Simulation summary

Task: estimate the DFT (PBE) result for the Zr-Ga compound ZrGa₃ in I4/mmm.
Answer: formation energy -0.5 eV/atom

Q: What does HSE06 hybrid DFT give for BaSrZr₂O₆ (barium strontium zirconium oxide) in P4/mmm?
A: The computed smallest direct gap is 5.124 eV.

Q: What does DFT (PBEsol) give for the Fe-Pt-Ni compound FePtNi₆ in P4/mmm (+3% uniaxial strain along [100])?
A: The lattice constant c is 6.991 Å, the density is 11.15 g/cm³, the mean distance to the nearest neighbour is 2.450 Å, the shortest distance from Pt to its first shell of neighbours is 2.535 Å, the longest distance from Pt to its first shell of neighbours is 2.576 Å and the mean transverse strain is -1.044 %.

Q: What does PET-OMat-S+D3(BJ) (machine-learned potential) give for ZnHgI₄ (zinc mercury iodide) in P4̄m2 (+2.4% biaxial strain in the (001) plane) (remark: without LO-TO splitting)?
A: The highest zone-center phonon is 187 cm-1.

Task: estimate the AM05 result for Fe in Fm3̄m (remark: doubtful).
Answer: volume 10 Å³/atom
Measurements on Fe (Im-3m) find a volume of 11.64 Å³/atom (10 K, diffraction).

Task: estimate the DFT (PBE) result for TbCd2Ga in Fm-3m.
Answer: mean Fermi velocity 2.055 10⁵ m/s, spin polarisation near the Fermi level -65.69 % and largest spin moment on one atom 6.469 μB

Q: What does PET-OMAD-S (machine-learned potential) give for TiWO₅ (titanium tungsten oxide) in Pmn2₁?
A: The volume is 13 Å³/atom.

Q: What does DFT (PBEsol) give for MgCdZn₄O₆ (magnesium cadmium zinc oxide) in P2/m (-1.6% biaxial strain in the (001) plane) (remark: doubtful)?
A: The hole mass (harmonic mean over directions) is 0.699 m_e.

Task: estimate the r2SCAN meta-GGA result for GaIn₂Te₂Se in Immm (+3% uniaxial strain along [010], other dimensions held).
Answer: mean distance to the nearest neighbour 2.926 Å, shortest distance from Ga to its first shell of neighbours 2.953 Å and longest distance from Ga to its first shell of neighbours 3.146 Å

Task: estimate the DFT (PBEsol) result for Al₈AsP₃Sb₄ in R3m (+3% uniaxial strain along [11-20], other dimensions held).
Answer: computed band gap 0.2 eV

Task: estimate the SevenNet-l3i5 (machine-learned potential) result for zinc-blende SiGe in F-43m.
Answer: bulk modulus 79 GPa

Q: What does PET-OMat-S (machine-learned potential) give for B-phase VO₂ (-0.8% biaxial strain in the (001) plane)?
A: The energy relative to the unstrained cell is 1.181 meV/atom and the mean in-plane stress, positive in tension is -2.038 GPa.

Task: estimate the DFT (PBEsol) result for LaYO₃ (lanthanum yttrium oxide) in P3m1 (-3.6% biaxial strain in the (0001) plane) (remark: doubtful).
Answer: shortest distance from Y to its first shell of neighbours 2.164 Å and longest distance from Y to its first shell of neighbours 2.260 Å

Q: What does r2SCAN meta-GGA give for TaNb₆N₇ (tantalum niobium nitride) in R3̄?
A: The lattice constant a is 8.325 Å, the lattice constant c is 7.536 Å, the density is 9.213 g/cm³, the mean distance to the nearest neighbour is 2.141 Å, the shortest distance from Ta to its first shell of neighbours is 2.118 Å and the longest distance from Ta to its first shell of neighbours is 2.118 Å.

Q: What does PET-OMat-S+D3(BJ) (machine-learned potential) give for MoSeTe in P6̄m2?
A: The volume is 22 Å³/atom.

Q: What does PET-MAD-S 1.6 (machine-learned potential) give for the Nb-Ru compound NbRu₁₁ in R32?
A: The shear modulus (Hill average) is 126.0 GPa, the Young's modulus (Hill average) is 323.3 GPa, the elastic constant C11 is 415.7 GPa, the elastic constant C12 is 176.1 GPa, the elastic constant C13 is 139.3 GPa and the elastic constant C33 is 496.3 GPa.

Task: estimate the PBE+D3(BJ) result for GeSiO₄ in Cmmm.
Answer: lowest optical phonon at the zone centre (negative if imaginary) 166.8 cm⁻¹

Q: What does DFT (PBE) give for CdHgNi₄O₈ (cadmium mercury nickel oxide) in I4̄m2?
A: The density is 7.016 g/cm³, the mean distance to the nearest neighbour is 1.984 Å, the lattice constant a is 5.953 Å, the lattice constant c is 9.025 Å and the mean distance from the Hg site to its 4 nearest neighbours is 2.210 Å.

Q: What does PBE+D3(BJ) give for V₂SSe₃ in P3m1 (+2% biaxial strain in the (0001) plane, other dimensions held)?
A: The mean distance to the nearest neighbour is 2.454 Å, the shortest distance from V to its first shell of neighbours is 2.368 Å and the longest distance from V to its first shell of neighbours is 2.517 Å.

Task: estimate the B3LYP result for CsCl-type AuCs (+1% uniaxial strain along [110]).
Answer: computed smallest direct gap 2.642 eV

Task: estimate the PET-OMat-S (machine-learned potential) result for MnNbAs₂ (manganese niobium arsenide) in P3̄m1.
Answer: formation energy -0.4 eV/atom

Q: What does DFT (PBEsol) give for Be₄TeO₇ in F4̄3m (-1% biaxial strain in the (111) plane)?
A: The lattice constant a is 7.567 Å, the density is 4.225 g/cm³, the mean distance to the nearest neighbour is 1.645 Å, the shortest distance from Te to its first shell of neighbours is 1.924 Å, the longest distance from Te to its first shell of neighbours is 1.925 Å and the strain normal to the (111) plane is 0.524 %.
As measured, unstrained Be4TeO7 (cubic, F-43m) has a = 7.577 Å (neutron powder diffraction) and a density of 4.2 g/cm³ (powder, measured density).

Task: estimate the DFT (PBE) result for the Ba-Mn-Ag compound Ba₃MnAg₁₀ in Immm.
Answer: formation energy -0.1 eV/atom

Task: estimate the r2SCAN meta-GGA result for hexagonal close-packed Lu (+1% biaxial strain in the (0001) plane).
Answer: lattice constant a 3.543 Å, lattice constant c 5.448 Å, density 9.811 g/cm³, mean distance to the nearest neighbour 3.407 Å, shortest distance from Lu to its first shell of neighbours 3.407 Å and longest distance from Lu to its first shell of neighbours 3.543 Å
Experiment gives unstrained Lu (hcp, P63/mmc) a = 3.51, c = 5.55 Å (298 K). Experiment gives unstrained Lu (hexagonal, P63/mmc) a density of 9.84 g/cm³ (298 K).

Q: What does DFT (PBE) give for TbPrFe₂Si₄ (terbium praseodymium iron silicide) in Immm?
A: The volume is 17 Å³/atom.

Task: estimate the PET-OMat-S (machine-learned potential) result for PbGeNAs in P3m1.
Answer: formation energy 0.2 eV/atom

Task: estimate the DFT-LDA result for mitrofanovite Pt₃Te₄ in R3̄m (+0.8% biaxial strain in the (0001) plane).
Answer: volume 23 Å³/atom
Measurements on unstrained Pt3Te4 (R-3m) find a volume of 23.21 Å³/atom (diffraction).

Q: What does DFT-LDA give for Na₂PO₈F in P3 (remark: doubtful)?
A: The density of states within about 0.4 eV of the Fermi level is 0.807 states/eV per atom.

Task: estimate the PW91+SOC result for rock-salt LaTe in Fm3̄m.
Answer: density of states within about 0.2 eV of the Fermi level 0.743 states/eV per atom and mean Fermi velocity 5.926 10⁵ m/s

Q: What does PW91 give for AlB₅N₆ in Cm (at 16 GPa)?
A: The computed band gap is 4.6 eV.

Task: estimate the HSE06 hybrid DFT result for an ultrathin sheet of MoSe₂ (molybdenum selenide) (+1% uniaxial strain in its plane, at right angles to a shortest lattice vector).
Answer: computed smallest direct gap 2.012 eV

Task: estimate the revPBE result for Li2TaNbO6 in C2 (+1.5% uniaxial strain along [010]).
Answer: hole mass (harmonic mean over directions) 1.584 m_e